Calculated properties

When a (010)-oriented Cu8Ga7AlO16 surface (space group C2/m, no. 12) is calculated with r²SCAN, the specific surface energy is 1.11 J/m².
When the (010) surface of RuIr2 (space group Immm) is calculated with r²SCAN, the specific surface energy is 3.23 J/m².
We ran an estimate of Ce³⁺'s light (r²SCAN+U ΔSCF and a learned potential's force constants) on pseudowollastonite (CaSiO3) (space group C2/c) and found that its estimated ΔE_Stokes(Ce³⁺) is 0.29 eV and its estimated bandwidth of each component of the Ce³⁺ emission doublet at 300 K is 214 meV.
In experiments on Pb4(CO3)Cl6·H2O (P21/m), the volume is 18.94 Å³/atom (diffraction). When Pb4(CO3)Cl6·H2O (space group P2_1/m, no. 11) is calculated with r²SCAN+rVV10, the mean atomic volume is 18.6 Å³ per atom.
When FeAl3 (C2/m) is measured, the Young's modulus is 136 GPa. When FeAl3 (space group P4_2/mnm, no. 136) is calculated with r²SCAN+rVV10, the modulus of rigidity is 83 GPa and the Young's modulus E is 203 GPa.
When TaPt2 (Cmcm) is measured, the volume is 15.90 Å³/atom (diffraction). We ran r²SCAN on TaPt2 (space group Immm) and found that its mean atomic volume is 15.8 Å³ per atom.
When Pd6Se (space group Pnma) is calculated with r²SCAN, the heat of formation is -0.04 eV per atom.
When Ti2PbC MAX phase is calculated with r²SCAN, the heat of formation is -0.68 eV per atom.
We ran r²SCAN on nitratine (NaNO3) (space group R-3c, no. 167) and found that its magnetic moment per atom is 0.00 μ_B/atom.
When a (11-21)-oriented NdPdZn surface (space group P-62m, no. 189) is calculated with RPBE, the DFT (RPBE) adsorption energy for H* is -0.43 eV.
We ran HSE on Cu2BeGeS4 (space group I-42m) and found that its computed minimum direct band gap is 1.62 eV and its computed fundamental gap including spin–orbit effects is 1.53 eV.
When MgGa2GeN4 (space group I-42m, no. 121) is calculated with HSE, the computed Eg is 3.45 eV.
When MnFeGa (space group Pnma, no. 62) is calculated with r²SCAN, the heat of formation is -0.16 eV per atom.
We ran r²SCAN on B2 PdCu (space group Pm-3m, no. 221) and found that its modulus of rigidity is 49.9 GPa and its Young's modulus E is 137 GPa.
We ran HSE on MgHg4Se5 (space group I-4) and found that its computed minimum direct band gap is 0.58 eV.
We ran r²SCAN on CsPt (space group P6_3/mmc, no. 194) and found that its heat of formation is -0.10 eV per atom.
We ran r²SCAN on Zr3TiGe4O12 (space group Pm, no. 6) and found that its mean atomic volume is 13.8 Å³ per atom.
We ran r²SCAN on fluorine in an interstitial position (F_i) in Mg2As2O7·2H2O (space group P2_1/c, no. 14) (remark: may include the filling of a band) and found that its binding energy of a single interstitial F atom is 0.05 eV.
When GaAlP2S8 (space group P222, no. 16) is calculated with r²SCAN+rVV10, the heat of formation is -0.57 eV per atom.
When RbScO2 (space group P6_3/mmc, no. 194) is calculated with HSE, the magnetic moment per atom is 0.00 μ_B/atom.
We ran r²SCAN on PrY3Bi8Ta4O28 (space group P2/m, no. 10) and found that its crystallographic density Dx is 8.34 g/cm3 and its decomposition energy ΔEd (compound minus competing phases) is 63 meV/atom.
When Ta2As4O11 (space group P-1, no. 2) is calculated with r²SCAN (remark: with most of the surface rearranged), the Wulff shape elongation is 1.34, the equilibrium crystal shape (ECS) flatness is 1.27, the dominant facet family's share of the equilibrium crystal shape (ECS) area is 36 %, the mean specific surface energy of the Wulff polyhedron is 0.335 J/m², the E_f of a 5 nm nanoparticle is -1.937 eV per atom and the sphericity of the equilibrium crystal shape is 0.82.
When Mg2MnIr5B2 (space group P4/mbm, no. 127) is calculated with r²SCAN, the modulus of rigidity is 117 GPa and the Young's modulus E is 299 GPa.
We ran r²SCAN+U, scaled to measurement on Ba3SrCa2W2O12 (space group P1, no. 1) and found that its r²SCAN+U emission energy Eem of Mn²⁺ is 1.86 eV.